Calculated properties

Compound, Symmetry, Case, Method, Remark, Result, measured
CuSn, P6/mmm, +2.4% biaxial strain in the (0001) plane, LDA, -, electronic DOS in a window of about ±0.2 eV centered on the Fermi energy 0.374 states/eV per atom; strain energy 7.775 meV atom⁻¹; mean in-plane stress σ∥ (positive = tensile) 2.582 GPa, -
niobium dioxide (NbO2), "I4_1/amd, #141", "-1.5% biaxial strain in the (110) plane, other dimensions held", r²SCAN, -, electronic DOS in a window of about ±0.2 eV centered on the Fermi energy 0.220 states/eV per atom; strain energy 7.555 meV atom⁻¹; mean in-plane stress σ∥ (positive = tensile) -6.548 GPa, -
MoWN2, "Pmm2, #25", -1% biaxial strain in the (100) plane, r²SCAN, -, electronic DOS in a window of about ±0.2 eV centered on the Fermi energy 0.506 states/eV per atom; strain energy 5.083 meV atom⁻¹; mean in-plane stress σ∥ (positive = tensile) -7.963 GPa, -
ZnPbSSe, "P4/mmm, #123", at 6 GPa, GGA-PBE, -, electronic DOS in a window of about ±0.2 eV centered on the Fermi energy 0.210 states/eV per atom; Fermi velocity averaged over the Fermi surface 7.621 10⁵ m/s, -
Co3Fe, "Pmm2, #25", +1% biaxial strain in the (001) plane, TPSS, -, electronic DOS in a window of about ±0.2 eV centered on the Fermi energy 1.093 states/eV per atom; Fermi velocity averaged over the Fermi surface 2.309 10⁵ m/s; spin polarization around the Fermi energy -69.39 %; maximum atom-resolved spin moment 2.458 Bohr magnetons, -
PtCuAl2, P4mm, -, BLYP, -, electronic DOS in a window of about ±0.2 eV centered on the Fermi energy 0.358 states/eV per atom; Fermi velocity averaged over the Fermi surface 7.937 10⁵ m/s, -
NaPb3, Pm-3m, -, WC+SOC, "doubtful: the k-mesh, or the interpolation on it, may be too coarse", electronic DOS in a window of about ±0.2 eV centered on the Fermi energy 0.530 states/eV per atom, -
FeMnBa2O6, "P4/mmm, #123", +3% biaxial strain in the (001) plane, GGA-PBEsol, -, electronic DOS in a window of about ±0.2 eV centered on the Fermi energy 0.294 states/eV per atom; spin polarization around the Fermi energy 61.72 %; maximum atom-resolved spin moment 2.692 Bohr magnetons; mean in-plane stress σ∥ (positive = tensile) 7.527 GPa, -
Ni3CoGe2Si2, "Pm, #6", +2.25% biaxial strain in the (001) plane, GGA-PBEsol, -, electronic DOS in a window of about ±0.2 eV centered on the Fermi energy 0.305 states/eV per atom; strain energy 10.56 meV atom⁻¹; mean in-plane stress σ∥ (positive = tensile) 5.797 GPa, -
niobium (Nb), "Fm-3m, #225", -, r²SCAN, -, electronic DOS in a window of about ±0.2 eV centered on the Fermi energy 1.386 states/eV per atom; Fermi velocity averaged over the Fermi surface 5.121 10⁵ m/s, -
Zr3Hf2N5, "I4/mmm, #139", on the lattice of Hf2Ti3N5, rSCAN, -, electronic DOS in a window of about ±0.2 eV centered on the Fermi energy 0.267 states/eV per atom, -
PtAg, P-6m2, "+2.25% uniaxial strain along [0001], other dimensions held", r²SCAN, -, electronic DOS in a window of about ±0.2 eV centered on the Fermi energy 0.383 states/eV per atom; Fermi velocity averaged over the Fermi surface 9.137 10⁵ m/s; strain energy 6.036 meV atom⁻¹; uniaxial stress σ (positive in tension) 5.330 GPa, -
RhRu3, "P-6m2, #187", "-1.5% biaxial strain in the (0001) plane, other dimensions held", GGA-PBE, -, electronic DOS in a window of about ±0.2 eV centered on the Fermi energy 0.869 states/eV per atom; Fermi velocity averaged over the Fermi surface 5.377 10⁵ m/s; strain energy 14.09 meV atom⁻¹; mean in-plane stress σ∥ (positive = tensile) -11.60 GPa, -
niobium diselenide (NbSe2), -, "2D sheet, +0.75% biaxial strain in its plane", GGA-PBE, -, electronic DOS in a window of about ±0.2 eV centered on the Fermi energy 0.924 states/eV per atom; strain energy 1.282 meV atom⁻¹; average in-plane stress (tensile positive) 0.876 N/m, -
TiCo, Pm-3m, on the lattice of TiOs, GGA-PBEsol, -, electronic DOS in a window of about ±0.2 eV centered on the Fermi energy 0.950 states/eV per atom; Fermi velocity averaged over the Fermi surface 3.181 10⁵ m/s; spin polarization around the Fermi energy 41.67 %; G_VRH 53.08 GPa; Hill-averaged Young's modulus 135.9 GPa; elastic stiffness c11 183.1 GPa, "unstrained TiCo (Pm-3m): shear modulus 54 GPa, Young's modulus 143 GPa, C11 203 GPa (rectangular parallelepiped resonance)"
Co3Ru4, "R3, #146", at 10 GPa, r²SCAN, -, electronic DOS in a window of about ±0.2 eV centered on the Fermi energy 1.239 states/eV per atom, -
Al3CuCoRu, "Amm2, #38", -, GGA-PBE, -, electronic DOS in a window of about ±0.2 eV centered on the Fermi energy 0.438 states/eV per atom; spin polarization around the Fermi energy -5.43 %; maximum atom-resolved spin moment 0.445 Bohr magnetons, -
NiPdGeSi, "Pm, #6", +3.6% shear strain between [100] and [010], LDA, -, electronic DOS in a window of about ±0.2 eV centered on the Fermi energy 0.261 states/eV per atom; strain energy 5.584 meV atom⁻¹; τ 3.676 GPa, -
Hf2ZrC2Si, "P3m1, #156", "-3.6% biaxial strain in the (0001) plane, other dimensions held", GGA-PBE, -, electronic DOS in a window of about ±0.2 eV centered on the Fermi energy 0.238 states/eV per atom, -
NbSi4C5, "P3m1, #156", -, SCAN, -, electronic DOS in a window of about ±0.2 eV centered on the Fermi energy 0.221 states/eV per atom, -
RuIrGeSi, Pmn21, -, vdW-DF-cx, -, electronic DOS in a window of about ±0.2 eV centered on the Fermi energy 0.314 states/eV per atom, -
ZnAl, R-3m, -, r²SCAN, -, electronic DOS in a window of about ±0.2 eV centered on the Fermi energy 0.317 states/eV per atom; Fermi velocity averaged over the Fermi surface 14.59 10⁵ m/s, -
MnCoPd3Ni3, P-4m2, -, GGA-PBEsol, -, electronic DOS in a window of about ±0.2 eV centered on the Fermi energy 1.092 states/eV per atom; spin polarization around the Fermi energy -68.65 %; maximum atom-resolved spin moment 3.681 Bohr magnetons, -
Nb3V3Mn2, R3m, -, revPBE, -, electronic DOS in a window of about ±0.2 eV centered on the Fermi energy 1.087 states/eV per atom, -
Mo2PTe2, "R-3m, #166", -, LDA, -, electronic DOS in a window of about ±0.2 eV centered on the Fermi energy 1.079 states/eV per atom; maximum atom-resolved spin moment 0.000 Bohr magnetons, -
TiSeTe, "R3m, #160", -, PBE+D3(BJ), -, electronic DOS in a window of about ±0.2 eV centered on the Fermi energy 0.535 states/eV per atom; Fermi velocity averaged over the Fermi surface 1.929 10⁵ m/s, -
ZnAgMn6N2, "P4/mmm, #123", -, SCAN, -, electronic DOS in a window of about ±0.2 eV centered on the Fermi energy 0.557 states/eV per atom; spin polarization around the Fermi energy -6.79 %; maximum atom-resolved spin moment 3.400 Bohr magnetons, -
Hf5Al2C3, R-3m, at 8 GPa, GGA-PBE, -, electronic DOS in a window of about ±0.2 eV centered on the Fermi energy 0.274 states/eV per atom, -
MoNbS3Se, "P3m1, #156", -, GFN1-xTB (tight binding), -, electronic DOS in a window of about ±0.2 eV centered on the Fermi energy 0.754 states/eV per atom; elastic stiffness c11 118.0 GPa; elastic stiffness c12 38.46 GPa; elastic stiffness c13 12.33 GPa; elastic stiffness c33 100.1 GPa; elastic stiffness c44 -1.92 GPa, -
Sn6PrLu, "P4/mmm, #123", -, GGA-PBE, -, electronic DOS in a window of about ±0.2 eV centered on the Fermi energy 0.934 states/eV per atom; spin polarization around the Fermi energy 44.37 %; maximum atom-resolved spin moment 2.097 Bohr magnetons, -
SmCo2Al3, P6/mmm, -, r²SCAN, "doubtful: the run may have ended in a false, metastable or unconverged electronic or spin state", electronic DOS in a window of about ±0.2 eV centered on the Fermi energy 1.760 states/eV per atom; spin polarization around the Fermi energy 37.06 %; maximum atom-resolved spin moment 5.325 Bohr magnetons, -
3R-tantalum diselenide, "R3m, #160", started as R3m (form 1), r2SCAN+rVV10, -, electronic DOS in a window of about ±0.2 eV centered on the Fermi energy 0.743 states/eV per atom; Fermi velocity averaged over the Fermi surface 2.836 10⁵ m/s, -